Within LAK, magnesium phosphide (Mg3P2) in P-3m1, No. 164 (remark: doubtful: it includes the strain energy of another functional's geometry) is found to have a formation energy of -0.72 eV/atom. In the lab, Mg3P2 (Ia-3) shows a formation enthalpy of -464.6 kJ/mol (298 K, relative to white phosphorus).
Within MACE-MPA-0 (machine-learned potential), a nanosheet of ordered GeS0.5Se0.5 in Pmc21, No. 26 (1L nanosheet) (remark: doubtful: it includes the strain energy of another functional's geometry) is found to have a formation energy of -0.22 eV/atom.
Within optB86b-vdW, Pb2SnS3 in P21/m (remark: doubtful: it includes the strain energy of another functional's geometry) is found to have a formation energy of -0.64 eV/atom.
CuPt-ordered GaP0.5As0.5 was studied in r²SCAN (remark: doubtful: it includes the strain energy of another functional's geometry), where its formation energy equals -0.48 eV/atom.
Within PBE+D3(BJ), a nanosheet of Ta2PdS4Se2 in Cm, No. 8 (1L nanosheet) is found to have a formation energy of -0.75 eV/atom.
Within GGA-PBEsol, lanthanum osmium silicide (LaOs2Si2) in I4/mmm, No. 139 is found to have a formation energy of -0.71 eV/atom.
Within LDA, 1T-TiSe2 is found to have a formation energy of -1.18 eV/atom.
Within GGA-PBE, Sb2AsPO10 in C2, No. 5 is found to have a formation energy of -1.44 eV/atom.
Within GGA-PBEsol, TaN in P-62m is found to have a formation energy of -1.39 eV/atom. In experiments on TaN (phase not stated), the formation enthalpy is -58.2 kcal/mol (298 K).
Within LDA, a nanosheet of ordered MoS1.5Te0.5 in Cm, No. 8 (1L nanosheet) (remark: doubtful: it includes the strain energy of another functional's geometry) is found to have a formation energy of -0.83 eV/atom.
Within SevenNet-l3i5+D3(BJ) (machine-learned potential), Zn6Mg2S6SeTe in Cm, No. 8 is found to have a formation energy of -0.88 eV/atom.
Mg3Si2GeP6 in P31m was studied in r²SCAN, where its formation energy equals -0.29 eV/atom.
Zn2GeSnN4 in Pc was studied in GGA-PBE, where its formation energy equals -0.03 eV/atom.
Within vdW-DF2, TiS2 in P-3m1 (remark: doubtful: it includes the strain energy of another functional's geometry) is found to have a formation energy of -1.44 eV/atom. In the lab, it shows a formation enthalpy of -407 kJ/mol (powder, thermochemical tables of Kubaschewski et al.).
Within r²SCAN, hafnium cobalt copper germanide (Hf2CoCuGe2) in R3m, No. 160 (remark: doubtful: it includes the strain energy of another functional's geometry) is found to have a formation energy of -0.55 eV/atom.
Within LDA, hafnium tungsten iridium oxide (HfWIr2O8) in Pmmm, No. 47 is found to have a formation energy of -2.20 eV/atom.
Cd4TeSe2S in P-42m was studied in PBE+D3 (remark: doubtful: it includes the strain energy of another functional's geometry), where its formation energy equals -0.58 eV/atom.
ordered Sn0.2Si0.8 in C2/m, No. 12 was studied in GGA-PBEsol, where its formation energy equals 0.08 eV/atom.
Within MACE-MPA-0 (machine-learned potential), yttrium indium aluminum oxide (Y3InAl4O12) in R3, No. 146 is found to have a formation energy of -3.02 eV/atom.
ScInAlGaN4 in P2/m was studied in r²SCAN (remark: doubtful: it includes the strain energy of another functional's geometry), where its formation energy equals -0.83 eV/atom.
orthorhombic PtSi was studied in optB88-vdW (remark: doubtful: it includes the strain energy of another functional's geometry), where its formation energy equals -0.56 eV/atom. As measured, it has a formation enthalpy of -120 kJ/mol (298.15 K).
Within LDA, ordered Sn0.1875Si0.125Ge0.6875 in Pm, No. 6 is found to have a formation energy of 0.07 eV/atom.
Within RPBE, AgBS2 in I-42d, No. 122 (remark: doubtful: it includes the strain energy of another functional's geometry) is found to have a formation energy of -0.17 eV/atom.
Within PET-OMat-S (machine-learned potential), SnCaRb2Cl5Br in Amm2, No. 38 is found to have a formation energy of -1.93 eV/atom.